crystal & symmetry & system & measured & method & remark & highest-frequency Γ mode without LO–TO splitting [cm-1] \\
\hline
CsIrS2 & P-3m1, #164 & - & - & DFT-PBEsol & without LO-TO splitting & 340 \\
Mg6Hf2ZrIn3 & C2/m & at 4 GPa & - & DFT-PBEsol & without LO-TO splitting & 312 \\
Pb7Se6Te & R3m & - & - & MACE-MPA-0 (machine-learned potential) & without LO-TO splitting & 153 \\
SnGe$_4$C & #156 & - & - & HSEsol & without LO-TO splitting & 647 \\
Co$_3$Ta$_4$ & #191 & - & - & PET-OMat-S (machine-learned potential) & without LO-TO splitting & 289 \\
TaTiNbAu & P4mm & - & - & PET-OMat-S (machine-learned potential) & without LO-TO splitting & 239 \\
V$_3$WC$_4$ & #38 & - & - & DFT-HSE06 & without LO-TO splitting & 729 \\
CsBrF$_6$ & #166 & +0.75% biaxial strain in the (11-20) plane & unstrained CsBrF6 (R-3): highest zone-centre phonon 562 cm⁻¹ (powder, Raman) & HISS+SOC & without LO-TO splitting & 620 \\
CuSrO$_6$I & #149 & -0.75% uniaxial strain along [1-100] & - & DFT-HSE06 & without LO-TO splitting & 736 \\
HgNa$_2$SiS$_4$ & #121 & on the lattice of Na2HgSiSe4 & - & DFT-PBEsol & without LO-TO splitting & 467 \\
MoW$_2$Nb & #216 & - & - & DFT-HSE06 & without LO-TO splitting & 259 \\
PdRhBa$_2$ & #160 & +0.75% uniaxial strain along [1-100] & - & DFT-PBEsol & without LO-TO splitting & 218 \\
PbTiZrN$_2$ & #63 & on the lattice of ZrTiPbO2 & - & SevenNet-l3i5 (machine-learned potential) & doubtful: it relaxed to a cell whose proportions differ from the given one's by over 8%; without LO-TO splitting & 625 \\
K2TiCl2I4 & C2/m & - & - & DFT-r2SCAN & without LO-TO splitting & 360 \\
SnZnAuCuSe$_4$ & #82 & - & - & DFT-r2SCAN & without LO-TO splitting & 215 \\
Al$_4$InN$_5$ & #160 & - & - & DFT-PBEsol & without LO-TO splitting & 839 \\
SnAuCu & #139 & +3% uniaxial strain along [110] & - & MACE-MPA-0 (machine-learned potential) & without LO-TO splitting & 161 \\
AlInP$_2$ & #115 & - & - & GFN1-xTB (tight binding) & without LO-TO splitting & 377 \\
Sc$_2$N & #164 & - & - & DFT-HSE06 & without LO-TO splitting & 452 \\
NiRu$_2$Sc$_3$ & #65 & - & - & DFT-PBEsol & without LO-TO splitting & 272 \\
Ga5PSb4 & R3m & - & - & DFT-r2SCAN & without LO-TO splitting & 345 \\
Mo$_2$C & #166 & - & - & GAM & without LO-TO splitting & 629 \\
Sn$_2$GeSi$_5$ & #160 & - & - & DFT-r2SCAN & without LO-TO splitting & 472 \\
HfZr2N3 & P-6m2 & - & - & PET-MAD-S 1.6 (machine-learned potential) & without LO-TO splitting & 641 \\